Calculated properties

## monoclinic ordered Ge0.375Si0.625 (Pm, #6), [100] axis strained uniaxially by -2.4%
LAK results
calculated band gap: 0.46 eV

## rhombohedral cadmium chloride (CdCl2) (R-3m, #166), ε_biax = +0.75% in the (0001) plane
LDA results
calculated band gap: 3.08 eV
measured: unstrained CdCl2 (R-3m): band gap = 6.4 eV (single crystal, near-normal-incidence reflectance)